Computed values

| Compound | Space group | Case | Functional | Remark | Result | measured |
|---|---|---|---|---|---|---|
| TiFeH2 | Cmmm | started as Cmmm | r2SCAN meta-GGA | - | density of states within about 0.2 eV of the Fermi energy 0.561 states/eV per atom; spin polarization near the Fermi level -15.64 %; highest spin magnetic moment among all atomic sites 2.010 Bohr magnetons | - |
| LiPd4Au2Cd | Pmmm | - | DFT (PBEsol) | - | density of states within about 0.2 eV of the Fermi energy 0.409 states/eV per atom | - |
| hexagonal VReS2Te2 | P-6m2, No. 187 | - | PBE+D3(BJ) | - | density of states within about 0.2 eV of the Fermi energy 0.543 states/eV per atom | - |
| Fe2PtNi | C2/m | - | DFT (PBEsol) | - | density of states within about 0.2 eV of the Fermi energy 0.855 states/eV per atom; mean magnitude of the group velocity on the Fermi surface 3.137 10⁵ m/s; spin polarization near the Fermi level -58.39 %; highest spin magnetic moment among all atomic sites 2.789 Bohr magnetons | - |
| TaNbC2 | R-3m | - | DFT (PBEsol) | - | density of states within about 0.2 eV of the Fermi energy 0.346 states/eV per atom; mean magnitude of the group velocity on the Fermi surface 7.337 10⁵ m/s | - |
| monoclinic Zr2CoNiSi4 | Pm, No. 6 | +1.5% biaxial strain in the (001) plane, other dimensions held | DFT-LDA | - | density of states within about 0.2 eV of the Fermi energy 0.356 states/eV per atom | - |
| NiPS3 | C2/m | - | DFT-LDA | not the ground state | density of states within about 0.2 eV of the Fermi energy 0.624 states/eV per atom; highest spin magnetic moment among all atomic sites 0.000 Bohr magnetons | ordered moment 1.05 μB (monoclinic layered honeycomb, for Ni, quoted from earlier experiment) |
| NiAs-type IrSn | - | +1.5% uniaxial strain along [1-100] | DFT (PBEsol) | - | density of states within about 0.2 eV of the Fermi energy 0.423 states/eV per atom; mean magnitude of the group velocity on the Fermi surface 7.282 10⁵ m/s | - |
| hexagonal TaSTe | P-6m2, No. 187 | - | optB88-vdW | - | density of states within about 0.2 eV of the Fermi energy 1.130 states/eV per atom | - |
| L10 NiZn | - | -0.8% biaxial strain in the (001) plane | DFT (PBE) | - | density of states within about 0.2 eV of the Fermi energy 0.320 states/eV per atom; mean magnitude of the group velocity on the Fermi surface 7.206 10⁵ m/s; strain-induced change in total energy 0.555 meV/atom; average of the two in-plane principal stresses (tension taken as positive) -0.789 GPa | - |
| monoclinic Hf2CoPtSi4 | Pm, No. 6 | +3% biaxial strain in the (001) plane | DFT-LDA | - | density of states within about 0.2 eV of the Fermi energy 0.443 states/eV per atom; strain-induced change in total energy 16.19 meV/atom; average of the two in-plane principal stresses (tension taken as positive) 5.404 GPa | - |
| hexagonal ordered Ta0.5Nb0.5S2 | P-6m2, No. 187 | +2.4% biaxial strain in the (0001) plane, other dimensions held | DFT-LDA | - | density of states within about 0.2 eV of the Fermi energy 0.932 states/eV per atom | - |
| TaTi2PtSi4 | Pmmm | - | MS2 | - | density of states within about 0.2 eV of the Fermi energy 0.734 states/eV per atom | - |
| tetragonal Mn3Co3Pt2 | P4mm, No. 99 | +2% biaxial strain in the (001) plane | DFT (PBEsol) | not the ground state | density of states within about 0.2 eV of the Fermi energy 0.986 states/eV per atom; spin polarization near the Fermi level -37.53 %; highest spin magnetic moment among all atomic sites 3.494 Bohr magnetons | - |
| HfMoN2 | P-3m1 | +2.25% uniaxial strain along [1-100] | DFT (PBEsol) | - | density of states within about 0.2 eV of the Fermi energy 0.297 states/eV per atom | - |
| MoSnS4 | Cmmm | at 1 GPa | DFT (PBEsol) | - | density of states within about 0.2 eV of the Fermi energy 0.506 states/eV per atom | - |
| orthorhombic PdAuIn8 | C222, No. 21 | - | DFT (PBE) | - | density of states within about 0.2 eV of the Fermi energy 0.441 states/eV per atom | - |
| rock-salt HfN | - | - | DFT (PBEsol) | - | density of states within about 0.2 eV of the Fermi energy 0.303 states/eV per atom; mean magnitude of the group velocity on the Fermi surface 10.95 10⁵ m/s | - |
| half-Heusler NiZnSb | - | +1.5% uniaxial strain along [111] | rSCAN | - | density of states within about 0.2 eV of the Fermi energy 0.353 states/eV per atom; mean magnitude of the group velocity on the Fermi surface 8.859 10⁵ m/s | - |
| hexagonal Pb2Zr2P3Cl3 | P-6m2, No. 187 | on the lattice of Pb2Ti2P3Cl3 | DFT (PBE) | - | density of states within about 0.2 eV of the Fermi energy 0.380 states/eV per atom | - |
| hexagonal Ru3Ni | P-6m2, No. 187 | - | r2SCAN meta-GGA | - | density of states within about 0.2 eV of the Fermi energy 0.924 states/eV per atom; mean magnitude of the group velocity on the Fermi surface 4.390 10⁵ m/s; GH 152.3 GPa; E_Hill 390.7 GPa; second-order elastic constant C11 533.2 GPa; second-order elastic constant C12 194.6 GPa | - |
| antifluorite Mg2Pb | - | at 4 GPa | MS2 | - | density of states within about 0.2 eV of the Fermi energy 0.081 states/eV per atom | - |
| trigonal InBiS2 | P3m1, No. 156 | on the lattice of AuBiS2 | DFT (PBEsol) | - | density of states within about 0.2 eV of the Fermi energy 0.297 states/eV per atom; mean magnitude of the group velocity on the Fermi surface 2.864 10⁵ m/s | - |
| monoclinic Ta5Nb | P2/m, No. 10 | +1.5% biaxial strain in the (001) plane, other dimensions held | DFT (PBE) | - | density of states within about 0.2 eV of the Fermi energy 1.362 states/eV per atom | - |
| TaO2 | - | isolated sheet | DFT (PBEsol) | - | density of states within about 0.2 eV of the Fermi energy 0.687 states/eV per atom | - |
| rhombohedral CuAuZn2Ge2 | R3m, No. 160 | - | DFT (PBE) | - | density of states within about 0.2 eV of the Fermi energy 0.320 states/eV per atom | - |
| rhombohedral NiPd | R-3m, No. 166 | - | DFT (PBE) | - | density of states within about 0.2 eV of the Fermi energy 1.624 states/eV per atom; mean magnitude of the group velocity on the Fermi surface 2.820 10⁵ m/s; spin polarization near the Fermi level -77.76 %; highest spin magnetic moment among all atomic sites 0.805 Bohr magnetons | - |
| Pt2GeSi | Pmc21 | +1.5% biaxial strain in the (001) plane | DFT (PBEsol) | - | density of states within about 0.2 eV of the Fermi energy 0.264 states/eV per atom | - |
| PdTe2 | P-3m1 | at 6 GPa | PBEsol+SOC | - | density of states within about 0.2 eV of the Fermi energy 0.475 states/eV per atom; mean magnitude of the group velocity on the Fermi surface 6.600 10⁵ m/s | - |
| tetragonal Co2B | I4/mcm, No. 140 | - | DFT-LDA | - | density of states within about 0.2 eV of the Fermi energy 1.109 states/eV per atom; spin polarization near the Fermi level -46.09 %; highest spin magnetic moment among all atomic sites 0.713 Bohr magnetons | ordered moment 0.8 μB (tetragonal CuAl2-type, for Co) |
| cubic VPd3 | Pm-3m, No. 221 | - | DFT (PBEsol) | - | density of states within about 0.2 eV of the Fermi energy 1.139 states/eV per atom; mean magnitude of the group velocity on the Fermi surface 2.257 10⁵ m/s; spin polarization near the Fermi level 90.25 %; GH 97.69 GPa; E_Hill 254.1 GPa; second-order elastic constant C11 300.1 GPa | VPd3 (I4/mmm): shear modulus 75.5 GPa (ultrasonic sound velocities at 10 MHz) |
| monoclinic Fe3CoB4 | Pm, No. 6 | -2% uniaxial strain along [001] | DFT (PBEsol) | - | density of states within about 0.2 eV of the Fermi energy 0.764 states/eV per atom; spin polarization near the Fermi level -78.66 %; highest spin magnetic moment among all atomic sites 1.128 Bohr magnetons; strain-induced change in total energy 2.382 meV/atom; σ_uniaxial (tensile > 0) -4.503 GPa | - |